Crystal & Space group & Case & experimental value & Functional & Remark & Result \\
\hline
tetragonal NbCs$_{2}$ClI$_{5}$ & I4mm & F$_{\mathrm{Cl}}$, 1 in 4 & - & PET-MAD-S 1.6 (machine-learned potential) & - & energy of substitution -1.82 eV \\
hexagonal MnLa$_{4}$OSe$_{6}$ & P6$_{3}$mc & S$_{\mathrm{Se}}$ (5-fold site), 1 in 12 & - & HSEsol & - & calculated widest DOS gap near the Fermi level E$_{F}$ 2.490 eV; calculated gap between the highest occupied and lowest unoccupied levels 2.490 eV; net spin magnetic moment per cell 10 Bohr magnetons; maximum site-projected spin moment 4.445 Bohr magnetons \\
tetragonal Cd$_{5}$OS$_{4}$(100) & I-4m2 & 4.1 Å film & - & r2SCAN & doubtful: the cells may differ in a second way, such as a distortion that only some of them made, so their differences needn't come from the stated change & E$_{vac}$ − E$_{VBM}$ 5.91 eV \\
tetragonal NiK$_{2}$O$_{2}$ & I4/mmm & - & volume = 20.06 Å³/atom (diffraction) & r2SCAN & - & volume per atom 19.6 Å3/atom \\
rhombohedral CuZr$_{4}$C$_{2}$N & R-3m & - & - & MACE-MPA-0 (machine-learned potential) & - & volume per atom 14.3 Å3/atom \\
Heusler AlNi$_{2}$Hf & Fm-3m & - & - & MS0 & - & near-Fermi-level density of states (DOS, window half-width ≈ 0.4 eV) 0.653 states/eV per atom \\
monoclinic SnTaZrSe$_{6}$ & Cm & freestanding sheet, 1 layer & - & PET-OMat-S (machine-learned potential) & doubtful: it includes the strain energy of another functional's geometry & heat of formation -0.80 eV atom⁻¹ \\
cubic GaZnIrTi & F-43m & - & - & MACE-MPA-0 (machine-learned potential) & - & lowest zone-center optical phonon frequency (negative if imaginary) 104.2 cm-1 \\
Sr2TiSnO6 & Fm-3m & - & - & r2SCAN & - & heat of formation -2.99 eV atom⁻¹ \\
orthorhombic Zn$_{6}$Ni$_{5}$Co(010) & Cmmm & 11.6 Å film & - & SOGGA & doubtful: it includes the strain energy of another functional's geometry & surface energy γ 1.98 J m-2 \\
hexagonal Mg$_{7}$Sb & P-6m2 & Ag$_{\mathrm{Mg}}$ (site 2 of 3), 1 in 42 & - & r2SCAN & doubtful & near-Fermi-level density of states (DOS, window half-width ≈ 0.4 eV) 0.356 states/eV per atom \\
hexagonal ruthenium(III) iodide (RuI$_{3}$) & P6$_{3}$/mcm & neutral O$_{\mathrm{i}}$, 24-atom cell & - & r2SCAN+D3(BJ) & doubtful: the cells may differ in a second way, such as a distortion that only some of them made, so their differences needn't come from the stated change & near-Fermi-level density of states (DOS, window half-width ≈ 0.4 eV) 0.553 states/eV per atom \\
cubic GaZnScCa(110) & F-43m & 12.2 Å film & - & PBEsol & - & near-Fermi-level density of states (DOS, window half-width ≈ 0.2 eV) 0.546 states/eV per atom \\
hexagonal TeAsCl & P6$_{3}$mc & freestanding sheet, 3 layers & - & rVV10 & - & energy of cleavage 0.74 J m-2 \\
In2SeS & P63mc & - & - & r2SCAN+D3(BJ) & - & cell parameter a 3.949 Å; c-axis length 33.16 Å \\
fergusonite gadolinium niobate & - & P$_{\mathrm{O}}$ (3-fold site), 1 in 16 & - & PBEsol & - & cell parameter a 7.177 Å; b-axis length 11.30 Å; c-axis length 5.170 Å; average distance from the impurity site to its closest neighbour 2.405 Å; volume change per atom 4.263 % \\
monoclinic AlZnMg$_{3}$(001) & C2/m & 8.3 Å film & - & LDA & - & near-Fermi-level density of states (DOS, window half-width ≈ 0.2 eV) 0.388 states/eV per atom \\
orthorhombic Mo$_{4}$TaTi(100) & Cmmm & 4.4 Å film & - & HSE06 & - & near-Fermi-level density of states (DOS, window half-width ≈ 0.2 eV) 1.182 states/eV per atom \\
cubic AlCoIrMn(110) & F-43m & 4.1 Å film & - & HSE06 & doubtful & magnetization M 1.61 Bohr magnetons per atom \\
monoclinic ordered Mg$_{0.125}$Zn$_{0.875}$O & Cm & - & - & HSE06@PBE & - & calculated widest DOS gap near the Fermi level E$_{F}$ 2.870 eV; calculated gap between the highest occupied and lowest unoccupied levels 2.870 eV \\
monoclinic Ni$_{3}$Pd$_{2}$ & Pm & - & - & MACE-MPA-0 (machine-learned potential) & - & heat of formation 0.04 eV atom⁻¹ \\
rhombohedral ZnHgCd$_{4}$Te$_{6}$ & R3 & neutral Te$_{\mathrm{Cd}}$ (site 1 of 2), 24-atom cell, from the pure elements & - & PET-OMAD-S (machine-learned potential) & - & defect formation enthalpy ΔH$_{f}$ 2.17 eV \\
ZB indium(III) arsenide & - & Nb$_{\mathrm{In}}$, 25% Nb & - & PBEsol+DMFT & - & largest local d moment surviving at long times in the paramagnet 1.397 Bohr magnetons; largest instantaneous d-electron local moment 2.096 Bohr magnetons \\
tetragonal ZrK$_{2}$Cl$_{4}$Br$_{2}$ & I4/m & - & - & MACE-MPA-0 (machine-learned potential) & - & C$_{44}$ 5.25 GPa; highest Γ-point phonon frequency of the simulation cell 285.4 cm-1; VRH Poisson's ratio 0.252; aggregate compressional wave velocity V$_{P}$ 2.244 km/s; transverse elastic wave velocity in the polycrystal 1.291 km/s; elastic Debye temperature θ$_{D}$ 132.9 K \\